- CsAsSe₂ (Cm): HSE06 hybrid DFT calculated band gap 2.15 eV
- Rb₂Se₃ (Cmc2₁): HSE06 hybrid DFT calculated least direct gap 1.68 eV
- PbBeSiO₄ (Cm): DD-r2SCANH with spin-orbit coupling excess of the least direct gap over the band gap by DD-r2SCANH 0.22 eV
- Cs2PoBr6 (Fm-3m), element: Cs: PBEsol, harmonic frequency of the lowest optical phonon at the zone's centre by PBEsol (negative if imaginary) 21 cm⁻¹, highest phonon at Γ without the LO shift by PBEsol 174 cm⁻¹, lowest phonon among the waves that double the cell (negative if imaginary) by PBEsol 19 cm⁻¹, most imaginary phonon (negative, or 0 if there is none) by PBEsol 0 cm⁻¹, top of the phonon spectrum by PBEsol 198 cm⁻¹, mean phonon frequency by PBEsol 75 cm⁻¹
- thallium tetrachloroaurate (C2/m): HSE06 hybrid DFT calculated band gap 1.72 eV
- NbSeS2 (P-1): r2SCAN+rVV10 volume 20.5 Å³/atom
- silver antimony selenide (R3̄m): HSE06 hybrid DFT calculated least direct gap 0.96 eV
- LiSb (P4/mmm): r2SCAN meta-GGA net moment 0.00 μB/atom
- BaMg₄Cd₄ (I4/mmm): r2SCAN+rVV10 share of sunlight that a flat surface absorbs 24 %, plasmonic quality −ε1/ε2 at 800 nm 0.84
- RbYSe₂ (R3̄m): r2SCAN+rVV10 lowest optical vibration 76 cm⁻¹, highest vibration at Γ, with the longitudinal shift 234 cm⁻¹, total width of the hyperbolic ranges 95 cm⁻¹
- Ti₂ZnB₂ (Cmmm): r2SCAN meta-GGA resistivity at 300 K of a square wire 8 nm wide in r2SCAN 26.0 μΩ cm
- LaIn₃ (Pm3̄m): anisotropic Eliashberg theory in PBEsol superconducting temperature by anisotropic Eliashberg theory 0.6 K; vs measured: superconducting temperature = 0.71 K
- NaSr₂AuO₄ (P4/mmm): r2SCAN meta-GGA net moment 0.00 μB/atom
- LiI₂ (P4₂/mnm): time-dependent LDA main peak of electron energy loss by TDDFT 16.5 eV
- tellurium tetrachloride (I4₁/amd): r2SCAN+rVV10 energy of formation -0.65 eV/atom; vs measured: TeCl4 (C2/c): formation enthalpy = -326.4 kJ/mol (298 K)
- stannous fluoride (P3̄m1): r2SCAN meta-GGA density 6.61 g/cm³, energy above competing phases 214 meV/atom, cohesive energy 3.86 eV/atom, states at Fermi level 0.01 per eV per atom; vs measured: SnF2 (C2/c): cohesive energy = 3.81 eV per atom (heats of formation); SnF2 (monoclinic, C2/c): density = 4.8749 g/cm³ (single crystal, 293 K, buoyancy)